Calculated properties

Compound	Space group	Case	Functional	Remark	Formation enthalpy [eV/atom]	experiment
CoPt	P4/nmm	-	MS1	doubtful: it includes the strain energy of another functional's geometry	-0.11	CoPt (P4/mmm): formation enthalpy -25 kJ/mol (thermochemical compilation)
PtS$_{2}$Cl$_{2}$	C2/m	atomically thin sheet, number of layers: 1	LDA	doubtful: it includes the strain energy of another functional's geometry	-0.57	-
V$_{2}$Mo$_{2}$Al$_{3}$	R$\bar{3}$m	-	r2SCAN	-	-0.24	-
Mg$_{2}$PdAu$_{6}$	C2/m	-	r2SCAN	-	-0.40	-